DFT results

Calculations on Ca2Bi2(PO4)3Cl [P1, no. 1] with r2SCAN meta-GGA yield a mean atomic volume of 14.5 Å³/atom.
Calculations on BaTa3Zn5 [P-3m1, no. 164] with r2SCAN meta-GGA yield a mean atomic volume of 20.8 Å³/atom.
Calculations on Zn3TeSe2O4 [P2_1, no. 4] with r2SCAN+rVV10 yield a mean atomic volume of 17.0 Å³/atom.
Calculations on alpha-MnSO4 with r2SCAN+U yield a mean atomic volume of 12.1 Å³/atom. Measurements on it find a volume of 12.09 Å³/atom (diffraction).
Calculations on TaW2Ge [P4_2/mmc, no. 131] with r2SCAN meta-GGA yield a mean atomic volume of 15.7 Å³/atom.
Calculations on LiV2S4 [P-3m1] (no spin) with r2SCAN meta-GGA yield a mean atomic volume of 16.1 Å³/atom.
Calculations on Hg5GaP2O [P-1, no. 2] with r2SCAN+rVV10 yield a mean atomic volume of 22.6 Å³/atom.
Calculations on Sc2Sn3N4 [P3m1, no. 156] with r2SCAN+rVV10 yield a mean atomic volume of 15.1 Å³/atom.
With r2SCAN meta-GGA, we obtain for VMn3Al2 [P-3m1, no. 164] a mean atomic volume of 14.1 Å³/atom.
Calculations on Sr2YAlO5 [C2/m] with r2SCAN meta-GGA yield a mean atomic volume of 13.1 Å³/atom.
With r2SCAN meta-GGA, we obtain for LuTe2 [C2/m, no. 12] a mean atomic volume of 32.4 Å³/atom.
Calculations on BaCuGaP2 [Cmc21] with HSE06 hybrid DFT yield a mean atomic volume of 21.4 Å³/atom.
Calculations on C3Sb4 [P6/m] with r2SCAN+rVV10 yield a mean atomic volume of 22.1 Å³/atom.
With r2SCAN meta-GGA, we obtain for Zn2Al2O5 [Pmc21] a mean atomic volume of 9.8 Å³/atom.
With r2SCAN meta-GGA, we obtain for InWO3 [I4mm, no. 107] a mean atomic volume of 20.5 Å³/atom.
Calculations on Cu3SF [P31c] with HSE06+D3 yield a mean atomic volume of 14.1 Å³/atom.
With r2SCAN meta-GGA, we obtain for Ga2C [R-3m, no. 166] a mean atomic volume of 13.8 Å³/atom.
Calculations on InTiO [P4/nmm, no. 129] with r2SCAN meta-GGA yield a mean atomic volume of 16.1 Å³/atom.
With r2SCAN+rVV10, we obtain for Au2SnMoS6 [P1, no. 1] a mean atomic volume of 22.8 Å³/atom.
Calculations on Cu3Ni2Re2O12 [Pn-3, no. 201] with r2SCAN+U yield a mean atomic volume of 10.6 Å³/atom.
With r2SCAN meta-GGA, we obtain for ScPt4Al [I4/mmm, no. 139] a mean atomic volume of 15.3 Å³/atom.
With r2SCAN meta-GGA, we obtain for Nd4Cu5O11 [C2/m, no. 12] a mean atomic volume of 12.7 Å³/atom.
With r2SCAN+rVV10, we obtain for MnTiTe2 [P2_1/c, no. 14] a mean atomic volume of 25.8 Å³/atom.
With r2SCAN meta-GGA, we obtain for NiPd2 [P-3m1, no. 164] a mean atomic volume of 13.8 Å³/atom.